Computed values

According to DFT (PBE), Sc2AlGaO6 (space group Cm) has a lattice constant a of 11.96 Å, a lattice constant b of 3.089 Å, a lattice constant c of 6.408 Å, a density of 4.143 g/cm³, a mean distance to the nearest neighbour of 1.942 Å and a β of the conventional cell of 106.8 °.
At the HSE06@PBE level, GeSi2 (space group I-4m2) shows a computed smallest direct gap of 1.130 eV.
According to DFT (PBEsol), InN₂Y (space group P3̄m1) (pressure: 4 GPa) has a volume of 13.1 Å³ per atom.
At the DFT (PBEsol) level, Ge₂NbSi₂Ti (space group C2) (+1% strain applied along the [100] axis) shows a longest distance from Ge to its first shell of neighbours of 3.287 Å and a mean transverse strain of -0.160 %.
According to DFT (PBE), K4ZnBiAs (space group R3m) has a computed band gap of 0.50 eV.
At the PBE+D3(BJ) level, AlAs₄Ga₃ (space group P1) (Cm atomic arrangement with 42% mixed pairs) (remark: doubtful: it includes the strain energy of another functional's geometry) shows an energy relative to the Pm order of -0.027 meV/atom.
At the DFT (PBEsol) level, ErNi4Au (space group F-43m) shows a volume of 13.4 Å³ per atom.
At the DFT (r2SCAN) level, Mo₃Te₈W (space group Imm2) (remark: doubtful) shows an electron effective mass of 0.55 electron masses.
According to rev-vdW-DF2, GeSb₂SeTe₃ (space group Cm) ((010) in-plane biaxial strain of -3%) has a lattice constant a of 26.46 Å, a lattice constant b of 4.297 Å, a lattice constant c of 7.077 Å, a density of 6.441 g/cm³, a mean distance to the nearest neighbour of 2.874 Å and a shortest distance from Te to its first shell of neighbours of 2.806 Å.
According to PBE+D3(BJ), Ga₄Se₃Te₃ (space group Cm) has a mean distance from the Ga site to its first shell of neighbours of 2.711 Å.
According to DFT (PBE), Ir3RhAl4 (space group Im-3m) has a formation energy of -0.98 eV per atom.
According to DFT (r2SCAN), N₈Si₆Sr (space group Imm2) (-4.5% strain applied along the [001] axis) has a volume of 11.4 Å³ per atom. In experiments on unstrained N8Si6Sr (Imm2), the volume is 11.64 Å³/atom (diffraction).
At the HSE06@PBE level, Cd4HgS5 (space group P3m1) (P3m1 order with 10% unlike pairs) shows a computed smallest direct gap of 1.338 eV.
At the DFT (r2SCAN) level, RbAu4In2 (space group I4/mcm) shows a lattice constant a of 8.987 Å, a lattice constant c of 8.266 Å, a density of 10.97 g/cm³, a mean distance to the nearest neighbour of 2.852 Å, a shortest distance from In to its first shell of neighbours of 2.771 Å and a longest distance from In to its first shell of neighbours of 2.974 Å. In the lab, RbAu4In2 (I4/mcm) shows a = 8.835, c = 8.274 Å (293 K, diffraction).
According to DFT-LDA, C₃Hf₃N₈ (space group Imm2) (remark: doubtful: it includes the strain energy of another functional's geometry) has a formation energy of -0.45 eV per atom.
According to PET-MAD-S 1.6 (machine-learned potential), a 2D slab of HfSSe (isotropic in-plane strain of +0.75%) has a lowest optical phonon at the zone centre (negative if imaginary) of 115.4 cm⁻¹.